At the PBEsol level, tetragonal ZnAc$_2$O$_4$ (I4/mmm) shows an incompressibility of 147 GPa.
According to PBEsol, rhombohedral Fe$_7$Co (R$\bar{3}$m) has a magnetic moment per atom of 2.2 μB/atom.
According to PET-OMat-S (machine-learned potential), tetragonal Co$_2$FeZn (P4/mmm) has a mean atomic volume of 12 Å³ per atom.
At the r²SCAN level, monoclinic Pb$_2$Sn$_2$SeS$_2$Te (Cm) shows a mean atomic volume of 29 Å³ per atom.
At the rev-vdW-DF2 level, BaHfAs2 (R-3m) shows a ΔE$_f$ of -1.1 eV/atom.
At the GFN1-xTB (tight binding) level, tetragonal Si$_2$CGe (P$\bar{4}$m2) shows a calculated bandgap of 0.0 eV.
At the PBEsol level, orthorhombic CdZn$_2$Se$_3$ (Imm2) (under 2 GPa) shows a mean atomic volume of 23 Å³ per atom.
At the PET-OMat-S (machine-learned potential) level, trigonal RbMgSbCl$_6$ (P312) shows an elastic modulus C$_{44}$ of 5.67 GPa, a ν$_H$ of 0.321, a v$_L$ (polycrystal) of 2.992 km/s, a polycrystalline transverse sound velocity of 1.536 km/s and a θ$_D$^el of 160.0 K.
At the r2SCAN+D4 level, monoclinic RbSbO$_2$ (C2/c) shows a static dielectric constant ε$_0$ of 9.
At the r²SCAN level, orthorhombic TaNb$_3$AsBi$_3$ (Pmm2) (uniaxial strain ∥ [010]: +2.4%, transverse dimensions constant) (remark: without LO-TO splitting) shows a maximum zone-center phonon frequency (no LO-TO splitting) of 232 cm^-1.
At the HSE06 level, monoclinic Li$_2$CdThTe$_4$ (P2/m) shows a calculated minimum vertical band gap of 1.476 eV.
According to HSE06, chalcopyrite copper gallium diselenide (uniaxially strained by -0.8% along [100]) (remark: without LO-TO splitting) has a maximum zone-center phonon frequency (no LO-TO splitting) of 249 cm^-1. Experimentally, unstrained CuGaSe2 (I-42d) has a highest zone-centre phonon of 257 cm⁻¹ (polarised infrared reflectivity).